Computed values

With DFT-HSE06, we obtain for the (110) face of AuCuSi (gold copper silicide) (space group F4̄3m, #216) (slab thickness = 10.1 Å) a calculated band gap of 0.00 eV.
With HSE12s, we obtain for the (100) surface of CoNiInSb (space group P21) (19.4 Å film) a calculated band gap of 0.00 eV.
Calculations on the (010) face of NbPtGe (niobium platinum germanide) (space group Pnma, #62) (slab thickness = 9.8 Å) with DFT-HSE06 yield a calculated band gap of 0.00 eV. Measurements on bulk NbPtGe (Pnma) find a band gap of 0 eV (metallic, no gap).
Calculations on the (001) surface of Ta2RuPt (space group C2/m) (14.5 Å film) with AM05 yield a calculated band gap of 0.00 eV.